Compound; Space group; System; Theory; Remark; Result; observed
SnGeTe2; Fdd2; (100) surface, 10.8 Å film; r2SCAN; -; "average nearest-neighbour interatomic distance 2.833 angstrom; extent of the slab's atomic coordinates along the surface normal 8.511 angstrom; shortest interatomic contact 2.637 angstrom"; -
trigonal B1 La2 Pd6; #164; -; PBEsol; -; V/N 17.1 Å³ per atom; -
monoclinic Cu2 Ni1 Rh1; #12; -; r2SCAN; -; wavenumber of the lowest-lying optical phonon at the Brillouin zone centre (negative if imaginary) 114.8 cm^-1; -
Na2TiNi2S4; C2/m; (010) surface, 7.0 Å film; HSE06; -; E_vac − E_VBM 4.97 eV; -
hexagonal Nb1 S6 Se2 W3; #187; neutral Se_W (site 2 of 2), 36-atom cell, μi = μi(pure element); rev-vdW-DF2; doubtful: it includes the strain energy of another functional's geometry; ΔEf 5.66 eV; -
lutetium aluminum garnet (LuAG); -; Ti_Lu, substitution level 1/12; HSE06; -; "lattice constant a 11.88 angstrom; mean dopant–neighbour distance over the 8 closest atoms 2.270 angstrom; ΔV/V (per-atom volumes) -0.714 %"; -
tetragonal Al5 Au1 Ru4; #123; -; LDA; -; density of states N(E) averaged over approximately EF ± 0.2 eV 0.532 states/eV per atom; -
hexagonal cadmium telluride; -; -; DD-r²SCANH; -; "calculated largest spacing between adjacent energy levels near the Fermi level 1.937 eV; calculated energy gap between occupied and unoccupied states 1.937 eV"; CdTe (P63mc): band gap = 1.47 eV (film, UV-Vis absorption)
TiSiC2; P-4m2; neutral H interstitial, 32-atom cell, from the pure elements; r2SCAN; -; ΔEf 0.84 eV; -
orthorhombic Rh5 Sr2 Zn5; #47; neutral V_Sr (next to 12 Rh and 6 Zn), 24-atom cell, μi = μi(pure element); PET-MAD-S 1.6 (machine-learned potential); -; ΔEf 3.70 eV; -
rhombohedral As4 In7 P1 Sb2; #160; neutral V_In (site 1 of 7), 42 atoms per supercell; r2SCAN; doubtful: the moment doesn't fit the electron count, so bands are partly filled on this k-mesh; calculated energy gap between occupied and unoccupied states 0.000 eV; -
hexagonal ZrPt3 (0001) surface; -; 11.5-Å-thick slab; r2SCAN; -; "average nearest-neighbour interatomic distance 2.792 angstrom; extent of the slab's atomic coordinates along the surface normal 9.230 angstrom; shortest interatomic contact 2.775 angstrom"; -
hexagonal B1 Co6 Ge2; #189; neutral Co_Ge, 27-atom cell, μi = μi(pure element); HSE06; doubtful: it includes the strain energy of another functional's geometry; ΔEf -0.78 eV; -
tetragonal Ag9 Cu1 (101) surface; #83; 10.1-Å-thick slab; MACE-MPA-0 (machine-learned potential); -; surface energy 0.89 J m⁻²; -
tetragonal C4 Hg1 N4 Rb2; #141; neutral C_N, 44-atom cell, μi = μi(pure element); HSE06; -; ΔEf 5.15 eV; -
tetragonal As3 Co1 Ir4 La2; #115; neutral Ar_i, 30 atoms per supercell; PBEsol; -; "density of states N(E) averaged over approximately EF ± 0.4 eV 0.636 states/eV per atom; spin polarization P close to the Fermi level -12.94 %; M_tot per cell 2.736 Bohr magnetons; largest on-site spin moment 1.078 Bohr magnetons"; -
FrLiHgSe2; I-4m2; -; HSE12s; -; "calculated largest spacing between adjacent energy levels near the Fermi level 1.653 eV; calculated energy gap between occupied and unoccupied states 1.653 eV"; -
tetragonal C1 N4 Sc5 (110) surface; #87; 10.1-Å-thick slab; optB88-vdW; -; vacuum work function 3.92 eV; -
Y3ScO6; R-3; Ti substituting for Y, 1 in 12; PBEsol; -; "M_tot per cell 1 Bohr magnetons; largest on-site spin moment 0.656 Bohr magnetons"; -
monoclinic Hg3 S2 Te1 (010) surface; #9; 19.4-Å-thick slab; PBEsol; -; surface energy 0.20 J m⁻²; -
monoclinic Ga1 In1 Se3 (010) surface; #9; 11.9-Å-thick slab; HISS; -; E_vac − E_VBM 6.76 eV; -
monoclinic Au5 In4 Ni1; #12; -; PBEsol; without LO-TO splitting; ω_max(Γ) 202 cm^-1; -
Hf3TiS8; R-3m; sheet, 2 layers; rVV10; -; E_vac − E_CBM 5.70 eV; -
rhombohedral Ba3 F3 Se1; #148; As_Se, substitution level 1/4; PBEsol; -; "M_tot per cell 0.997 Bohr magnetons; largest on-site spin moment 0.013 Bohr magnetons"; -